First-principles data

formula & space group & case & method & remark & result & measured \\
\hline
rhombohedral LaCuS₃ & No. 167 & - & DFT (PBEsol) & - & formation energy -1.14 eV/atom & - \\
MgVS2 & C2/m & - & DFT (PBEsol) & - & shear modulus (Hill average) 54.03 GPa; Young's modulus (Hill average) 135.6 GPa; highest zone-centre vibration of the computed cell 327.8 cm⁻¹; Poisson's ratio (Hill average) 0.255; longitudinal speed of sound in a polycrystal 6.747 km/s; transverse speed of sound in a polycrystal 3.869 km/s & - \\
SnSe & P21/m & -1% uniaxial strain along [100] & hybrid DFT (HSE06) & - & theoretical band gap 0.92 eV & unstrained SnSe (Pnma): band gap 0.9 eV (approximate) \\
orthorhombic Pb₂Sn₄BeCdTe₈ & No. 69 & - & DFT (r2SCAN) & - & volume 31.2 Å³/atom & - \\
wurtzite ZnSe & - & - & DFT (r2SCAN) & - & mean electron effective mass 0.13 m_e & ZnSe (F-43m): electron mass 0.13 m_e \\
tetragonal NpCuPO & No. 129 & +2.4% [001] uniaxial strain & DFT (r2SCAN) & - & density of states within about 0.2 eV of the Fermi level 0.468 states/eV per atom; spin polarisation near the Fermi level 89.68 %; largest spin moment on one atom 3.176 μB & - \\
rhombohedral YCr₂AlO₆ & No. 146 & ordered R3 structure with 12% unlike-atom pairs & PET-OMat-S+D3(BJ) (machine-learned potential) & not the ground state & volume 10.6 Å³/atom & - \\
rhombohedral Ta₃Y₂S₆ & No. 155 & - & hybrid DFT (HSE06) & - & volume 18.6 Å³/atom & - \\
Bi2O2ClBr & - & sheet, +1% biaxial strain in its plane & DFT (LDA) & - & lowest optical phonon at the zone centre (negative if imaginary) 61.38 cm⁻¹ & - \\
Pt6Cu3AlIn2 & C2/m & - & DFT (PBEsol) & - & bulk modulus 204 GPa & - \\
rhombohedral TiNb₃CN₃ & No. 160 & -4.5% (10-10) biaxial strain & rev-vdW-DF2 & - & density of states within about 0.2 eV of the Fermi level 0.377 states/eV per atom & - \\
Ba2ScBiN6 & P4/mmm & +2.4% uniaxial strain along [110] & DFT (PBEsol) & - & theoretical band gap 0.00 eV & - \\
orthorhombic C₅H₅BrClN & No. 29 & at 1.5 GPa & HISS & - & theoretical band gap 4.52 eV & - \\
tetragonal AgH₄WNO₄ & No. 82 & - & TASK & - & onset of strong absorption (10 per μm) 5.224 eV; reflectance at 589 nm 6.063 %; refractive index at 589 nm 1.653; extinction coefficient at 589 nm 0.000; refractive index at 193 nm 2.021; extinction coefficient at 193 nm 0.518 & - \\
Hf5Au & C2/m & on the lattice of Nb5Au & DFT (PBEsol) & - & density of states within about 0.2 eV of the Fermi level 1.074 states/eV per atom & - \\
orthorhombic SeO₃ & No. 63 & at 4 GPa & DFT (r2SCAN) & - & hole mass (harmonic mean over directions) 2.369 m_e & - \\
PbNiO3 & Pm-3m & - & DFT (PBEsol) & - & formation energy -0.79 eV/atom & - \\
trigonal Ta₂WMoCo₈ & No. 156 & - & SevenNet-l3i5 (machine-learned potential) & - & elastic constant C44 61.29 GPa; Poisson's ratio (Hill average) 0.361; longitudinal speed of sound in a polycrystal 5.355 km/s; transverse speed of sound in a polycrystal 2.498 km/s; elastic Debye temperature 362.0 K & - \\
rhombohedral Hf₂GaC & No. 160 & - & SOGGA11 & - & volume 17.0 Å³/atom & - \\
triclinic FrCs₃H₄O₄ & No. 1 & ordered P1 structure with 50% unlike-atom pairs & hybrid DFT (HSE06) & - & theoretical band gap 4.94 eV & - \\
monoclinic KAuPSe₃ & No. 12 & -1.2% [100] uniaxial strain & hybrid DFT (HSE06) & - & longest distance from Se to its first shell of neighbours 2.420 Å; mean transverse strain 0.321 % & - \\
monoclinic C₂As₂O₆S₂ & No. 15 & at 6 GPa & HSE12s & - & theoretical smallest direct gap 2.767 eV; hole mass (harmonic mean over directions) 0.779 m_e & - \\
rhombohedral CdGaPSe & No. 160 & - & vdW-DF2 & - & formation energy -0.44 eV/atom & - \\
orthorhombic Co₃PdNi₄ & No. 25 & - & PET-OMat-S (machine-learned potential) & - & shear modulus (Hill average) 87.66 GPa; Young's modulus (Hill average) 225.3 GPa; Poisson's ratio (Hill average) 0.285; longitudinal speed of sound in a polycrystal 5.566 km/s; transverse speed of sound in a polycrystal 3.052 km/s; elastic Debye temperature 449.8 K & - \\
rhombohedral Sc₄PtCo₂Ga & No. 166 & - & PET-OMat-S (machine-learned potential) & - & volume 17.0 Å³/atom & - \\
trigonal ZrSnS₂Se₂ & No. 164 & - & PET-OMat-S+D3(BJ) (machine-learned potential) & - & volume 23.7 Å³/atom & - \\
B-type Y₂O₃ & - & at 5 GPa & DFT (r2SCAN) & - & mean electron effective mass 1.16 m_e & - \\
trigonal Nb₂Ti₃V₄ & No. 164 & (0001) biaxial strain, ε_∥ = +2%, ε_⊥ = 0 & DFT (r2SCAN) & - & density of states within about 0.2 eV of the Fermi level 1.187 states/eV per atom; energy relative to the unstrained cell 12.05 meV/atom; mean in-plane stress, positive in tension 5.818 GPa & - \\
orthorhombic Ni₅Si & No. 65 & - & DFT (PBEsol) & - & volume 10.4 Å³/atom & - \\
monoclinic MgVSe₂ & No. 12 & - & DFT (PBEsol) & - & formation energy -0.81 eV/atom & - \\
Sr2Ca2SbBiSe & I4mm & - & PET-MAD-S 1.6 (machine-learned potential) & - & bulk modulus 38 GPa & - \\
PuAl3 & Pm-3m & +4.5% biaxial strain in the (001) plane & HSE03 & - & theoretical band gap 0.00 eV & - \\